a CaPtAl4(110) slab (Cmcm) (8.1 Å thick film) was studied in r²SCAN+SOC, where its surface energy γ equals 1.31 J/m2.

A neutral Cr antisite on the Pt site (site 2 of 4) in CrFe2Pt9 (P4/mmm) (cell size N_atoms = 48) was studied in r²SCAN (remark: not the ground state), where its D(E) averaged from about 0.4 eV below to about 0.4 eV above EF equals 0.841 states/eV per atom, its spin polarization near EF equals 11.19 %, its total magnetic moment per cell equals 54.13 μB and its maximum spin magnetic moment on a single atom equals 3.609 μB.

inverse Heusler Mn2CoAl was studied in GGA-PBEsol (remark: doubtful), where its lattice parameter a equals 5.646 Å, its volumetric mass density equals 7.226 g/cm3, its average distance from each atom to its closest neighbor equals 2.445 Å and its avg. distance from Co to its 8 NNs equals 2.445 Å. As measured, Mn2CoAl (F-43m) has a = 5.839 Å (polycrystal, powder XRD).

Ir8Ag5Rh (Amm2) was studied in BEEF-vdW, where its D(E) averaged from about 0.4 eV below to about 0.4 eV above EF equals 0.923 states/eV per atom.

Within HSE, a Sr2NiCuP2(11-20) slab (P-6m2) (5.9 Å thick film) is found to have a calculated E_gap of 0.00 eV.

Mo replacing Au in A15 Nb3Au (on 1 of 8 sublattice sites) was studied in GAM, where its D(E) averaged from about 0.4 eV below to about 0.4 eV above EF equals 1.113 states/eV per atom.

Within DFT-LDA, a freestanding sheet of ZrSnS2Se2 (Cm) (thickness 1 layer) (remark: doubtful: it includes the strain energy of another functional's geometry) is found to have a formation energy from the elements of -0.85 eV per atom.

Zr4Au2ZnHg (Cmmm) was studied in GGA-PBEsol, where its volumetric mass density equals 11.18 g/cm3, its average distance from each atom to its closest neighbor equals 2.975 Å, its avg. distance from Zn to its 12 NNs equals 2.988 Å and its avg. distance from Hg to its 12 NNs equals 3.006 Å.